Calculations on 3R-MoTe2 in R3m with GW (G0W0 from PBE) yield a calculated smallest direct gap of 1.477 eV. Experimentally, MoTe2 (P63/mmc) has a smallest direct gap of 1.03 eV (room-temperature photoluminescence).
Calculations on a freestanding sheet of ordered SnS$_{1.25}$Se$_{0.75}$ (in-plane uniaxial ε = +0.5%, ⊥ shortest lattice translation) with HSEsol yield a calculated energy band gap of 1.74 eV.